Formula; Space group; Case; Method; Remark; Result; observed
WVC2; Pmm2; -; PET-OMAD-S (machine-learned potential); -; cell volume per atom 9.7 Å³/atom; -
Ga2GeSiO7; Cm; -; r²SCAN; -; theoretical lowest direct bandgap 3.121 eV; -
vacancy-ordered double perovskite SnCs2Cl6; -; (001) biaxial strain, ε = -2%; PBE; -; cell volume per atom 34.3 Å³/atom; unstrained SnCs2Cl6 (Fm-3m): volume 30.97 Å³/atom (diffraction)
L12 Ni3Fe; Pm-3m; -; revPBE; -; "density of electronic states g(E) within roughly 0.2 eV on either side of the Fermi level 0.742 states/eV per atom; average Fermi velocity 3.304 10⁵ m/s; spin polarization P close to the Fermi level -59.84 %; largest local spin magnetic moment μ_spin 2.929 μ_B"; ordered moment 2.75 μB (for Fe, neutron diffraction)
InCuCo; P3m1; (0001) biaxial strain, ε = +1%; MACE-MPA-0 (machine-learned potential); -; "strain-induced change in total energy 2.313 meV atom⁻¹; average in-plane normal stress (+ tensile, − compressive) 2.528 GPa"; -
CdZnO2; Pmc21; +2.25% biaxial strain in the (010) plane, other dimensions held; PBE+D3(BJ); -; "strain-induced change in total energy 10.40 meV atom⁻¹; average in-plane normal stress (+ tensile, − compressive) 5.015 GPa"; -
CaKCO3F; P-6m2; constrained to the KSrCO3F lattice; PBE; -; "⟨dNN⟩ 1.850 Å; average Ca-site bond length (8 nearest neighbors) 2.601 Å"; -
Ge4Te3Se; R3m; -; PBEsol; doubtful: the gap is so narrow that the bands may be crossed or inverted; theoretical lowest direct bandgap 0.137 eV; -
Ti2ZnCdO6; R3; (0001) biaxial strain, ε = -0.5%; PBEsol; -; "lattice parameter a 5.135 Å; cell length c 14.29 Å; ρ 5.640 g cm⁻³; ⟨dNN⟩ 1.923 Å; min. Zn–1NN distance 2.031 Å; distance from Zn to its farthest first-shell neighbor 2.234 Å"; -
CrMoC2; P6_3/mmc; (0001) biaxial strain, ε = -0.5%; PBEsol; -; perpendicular strain ε⊥ along the (0001) normal 0.257 %; -
SbNbCl4I4; Cmmm; -; MACE-MPA-0 (machine-learned potential); doubtful: it includes the strain energy of another functional's geometry; ΔE relative to the Imm2 configuration 5.927 meV atom⁻¹; -
Ni4CdCaO8; F-43m; -; PBE; -; "density of electronic states g(E) within roughly 0.4 eV on either side of the Fermi level 0.492 states/eV per atom; spin polarization P close to the Fermi level 82.57 %; largest local spin magnetic moment μ_spin 0.744 μ_B"; -
PdAg2O2; Immm; at p = 8 GPa; PBE; without LO-TO splitting; highest phonon wavenumber at q = 0 (without LO–TO splitting) 471 cm^-1; -
Al6N5Sb; Cm; -; MACE-MPA-0 (machine-learned potential); -; wavenumber of the lowest-lying optical phonon at the Brillouin zone centre (negative if imaginary) 80.54 cm^-1; -
NiCo3GeSi3; R3; -; PET-OMat-S (machine-learned potential); -; wavenumber of the lowest-lying optical phonon at the Brillouin zone centre (negative if imaginary) 156.3 cm^-1; -
CaSeO4; Cmcm; -; MACE-MPA-0 (machine-learned potential); -; "VRH shear modulus G 26.44 GPa; modulus of elasticity (Hill average) 68.74 GPa; νH 0.300; longitudinal wave velocity of the polycrystalline aggregate 5.189 km/s; aggregate shear-wave velocity VS 2.773 km/s; ΘD (elastic) 376.1 K"; -
Cd5SeTe4; R3m; -3.6% biaxial strain in the (0001) plane; PBEsol; -; theoretical VBM–CBM gap 0.21 eV; unstrained Cd5SeTe4 (alloy, F-43m): band gap 1.43 eV (photoluminescence)
WMo3Se8; Imm2; -; HSE06; -; theoretical VBM–CBM gap 1.44 eV; -
InP; P63/mmc; -; PET-OMAD-S (machine-learned potential); -; cell volume per atom 20.7 Å³/atom; InP (F-43m): volume 25.03 Å³/atom (diffraction)
SnCdO3; R32; -; LDA; -; bulk modulus B 169 GPa; SnCdO3 (phase not stated): bulk modulus 185 GPa
InNi2Ag3; P-6m2; (0001) biaxial strain, ε = +1%; r²SCAN; -; "lattice parameter a 2.929 Å; cell length c 12.89 Å; ρ 9.637 g cm⁻³; ⟨dNN⟩ 2.690 Å; min. In–1NN distance 2.629 Å; distance from In to its farthest first-shell neighbor 2.929 Å"; -
fluorite-type CoSi2; Fm-3m; -; LDA; -; "lattice parameter a 5.286 Å; ρ 5.176 g cm⁻³; ⟨dNN⟩ 2.289 Å; min. Co–1NN distance 2.289 Å; distance from Co to its farthest first-shell neighbor 2.289 Å"; a = 5.36 Å (fluorite, 298 K), density 4.92 g/cm³ (CaF2 type)
beta-GeTe; -; -; MACE-MPA-0 (machine-learned potential); -; "VRH shear modulus G 32.26 GPa; modulus of elasticity (Hill average) 79.39 GPa; elastic constant C11 143.2 GPa; elastic constant C12 2.02 GPa; elastic constant C44 17.91 GPa"; "GeTe (R3m): shear modulus 20 GPa (resonant ultrasound spectroscopy at room temperature); GeTe (rhombohedral, R3m): Young's modulus 58.5 GPa (ceramic, 300 K, derived from ultrasonic sound velocities)"
GeC; Pnnm; -; PBEsol; without LO-TO splitting; highest phonon wavenumber at q = 0 (without LO–TO splitting) 994 cm^-1; -